Simulation summary

Calculations on BiNi5Te3 (space group No. 225) with PBEsol yield an atomic volume of 19.6 Å3/atom.

With r2SCAN, we obtain for Cl4MgNa2 (space group No. 55) an atomic volume of 22.2 Å3/atom.

Calculations on Bi2Np3Ru4Zr3 (space group No. 123) with PBE yield an atomic volume of 21.2 Å3/atom.

With PBE, we obtain for Cs2EuSiTe4 (space group No. 121) an atomic volume of 42.7 Å3/atom.

Calculations on Dy3Mg2MoS8 (space group P-43m) with r2SCAN yield an atomic volume of 23.0 Å3/atom.

Calculations on Li2Ni2TeO6 (space group Cm) with HSE06 yield an atomic volume of 11.0 Å3/atom.

With HSEsol, we obtain for Tl3NbSe4 (space group I-43m) an atomic volume of 29.8 Å3/atom.

Calculations on CaCuBi (space group P63mc) with HSE06 yield an atomic volume of 25.1 Å3/atom.

With r2SCAN, we obtain for As4Fe2Na4Si (space group No. 121) an atomic volume of 21.1 Å3/atom.

As measured, ThOSe (P4/nmm) has a volume of 18.88 Å³/atom (100 K, diffraction). With r²SCAN+rVV10, we obtain for ThOSe (space group P4/nmm) an atomic volume of 19.0 Å3/atom.

As measured, KNbS2 (P63/mmc) has a volume of 19.65 Å³/atom (diffraction). With HSE06+D3, we obtain for KNbS2 (space group No. 194) an atomic volume of 18.8 Å3/atom.

With r2SCAN, we obtain for Ho6Ir2Au (space group P-6) an atomic volume of 24.2 Å3/atom.